DFT results

With PBE, we obtain for marcasite-type RuP2 (Pnnm, no. 58) a calculated lowest direct bandgap of 0.95 eV.

Calculations on calcite-type MgCO3 with r2SCAN yield a calculated lowest direct bandgap of 6.40 eV.

With r2SCANh, we obtain for CeTl2P2S7 (P21/c, no. 14) (on the r2SCAN+rVV10 structure) a calculated lowest direct bandgap of 2.69 eV.

With DD-r2SCANH, we obtain for δ-Er2S3 (on the r2SCAN structure) (remark: 4f levels left out) a calculated lowest direct bandgap of 2.75 eV. In the lab, Er2S3 (P21/m) shows a band gap of 2.58 eV (monoclinic, single crystal).

Calculations on Bi2SrO6 (P-31m, no. 162) with r2SCAN yield a calculated lowest direct bandgap of 1.99 eV.

With revPBE+D3, we obtain for W2BiSmO9 (Pnma, no. 62) (remark: 4f levels left out) a calculated lowest direct bandgap of 3.23 eV.

Calculations on Ag2KPS4 (I-42m, no. 121) with optB88-vdW yield a calculated lowest direct bandgap of 1.66 eV.

With PBE+D3, we obtain for chalcopyrite MgSiP2 (I-42d, no. 122) a calculated lowest direct bandgap of 1.23 eV. When it is measured, the band gap is 2.34 eV (chalcopyrite, UV-vis-NIR transmittance).

With r2SCAN0, we obtain for filled skutterudite Fe4CeP12 (Im-3, no. 204) (on the r2SCAN structure) a calculated lowest direct bandgap of 2.35 eV. Experimentally, it has an optical gap of 0.23 eV (filled skutterudite, optical).

Calculations on alpha-Zn2BaAs2 (Pnma, no. 62) with HSE06+D3 yield a calculated lowest direct bandgap of 0.71 eV.

Calculations on Cs2In2(Te4O10)(TeO3)2 (P-1) (on the r2SCAN structure) with CAM-B3LYP yield a calculated lowest direct bandgap of 7.44 eV.

Calculations on corundum (Al2O3) with PBE+D3 yield a calculated lowest direct bandgap of 6.08 eV. Experiment gives it a band gap of 8.8 eV (α (sapphire)).

Calculations on Ga2Ru (Fddd, no. 70) with r2SCAN+D3 yield a calculated lowest direct bandgap of 1.16 eV.

Calculations on cubic Rb2S with r2SCANh yield a calculated lowest direct bandgap of 3.30 eV.

With MS2, we obtain for Tl2Te (C2/c, no. 15) a calculated lowest direct bandgap of 0.46 eV.

Calculations on calcite-type ZnCO3 with PBE0 yield a calculated lowest direct bandgap of 7.59 eV.

With evGW0, we obtain for CsCl-type CsAu (Pm-3m) (on the r2SCAN structure) a calculated lowest direct bandgap of 3.27 eV.

Calculations on VMg2BiO6 (Pnma, no. 62) with HSE06+D3 yield a calculated lowest direct bandgap of 4.65 eV.

With HSE06, we obtain for rock-salt LaP (Fm-3m) (on the r2SCAN+rVV10 structure) a calculated lowest direct bandgap of 0.49 eV.

Calculations on GaLiSe2 (Pna21, no. 33) (on the r2SCAN structure) with r2SCAN0 yield a calculated lowest direct bandgap of 4.16 eV. Experimentally, it has a band gap of 3.65 eV (single crystal, 298 K).

Calculations on wurtzite ZnO (P63mc) with r2SCANh yield a calculated lowest direct bandgap of 2.15 eV. Measurements on it find a band gap of 3.4 eV (0 K).

With HSE06 with spin-orbit coupling, we obtain for scheelite-type MoBaO4 (on the r2SCAN structure) a calculated lowest direct bandgap of 5.58 eV. Experiment gives MoBaO4 (I41/a) a band gap of 4.43 eV (Urbach fit of absorption edge).

With TASK, we obtain for NaAsSe2 (Pbca, no. 61) (on the r2SCAN+rVV10 structure) a calculated lowest direct bandgap of 1.67 eV. In the lab, NaAsSe2 (Pc) shows a band gap of 1.75 eV (powder, optical absorption edge).

With r2SCANh, we obtain for weissbergite (TlSbS2) (P-1) a calculated lowest direct bandgap of 2.24 eV. Measurements on it find a smallest direct gap of 1.69 eV (300 K, reflectivity).